Computed values

When Nb2Mo3 (space group R-3m) (external pressure of 4 GPa) is calculated with r²SCAN, the volumetric strain is -1.675 %.
We ran GGA-PBEsol on GaAsO3 (space group R3m) and found that its calculated bandgap energy is 2.59 eV.
We ran RS-DDH on MgSbAs (space group Pna2_1) and found that its calculated bandgap energy is 1.15 eV.
When TaRuCo (space group P6_3/mmc) (uniaxial [0001] strain of +3%) is calculated with MACE-MPA-0 (machine-learned potential), the total energy per atom referenced to zero strain is 13.04 meV atom⁻¹ and the uniaxial stress (tension positive) is 9.627 GPa.
When Mo (molybdenum) (space group Fddd) is calculated with PBEsol+SOC, the near-Fermi-level density of states (DOS, window half-width ≈ 0.2 eV) is 0.759 states/eV per atom and the avg. Fermi velocity v_F is 4.903 10⁵ m/s.
We ran r²SCAN on TiSnTe4 (space group P222_1) and found that its formation energy per atom is -0.37 eV/atom.
We ran MACE-MPA-0 (machine-learned potential) on ordered Hf0.5Ti1.5Ga (space group P-3m1) and found that its formation energy per atom is -0.40 eV/atom.
When BaRh2P2 (space group I4/mmm) is calculated with GGA-PBEsol, the elastic stiffness constant C33 is 122.8 GPa, the elastic stiffness constant C44 is 39.75 GPa, the VRH Poisson's ratio is 0.267, the v_L (polycrystal) is 4.892 km/s, the transverse sound velocity v_t of the polycrystalline aggregate is 2.760 km/s and the Debye temperature (elastic) is 341.7 K. In the lab, BaRh2P2 (I4/mmm) shows a Debye temperature of 268 K (polycrystal, calorimetric, T^3 term of the specific heat).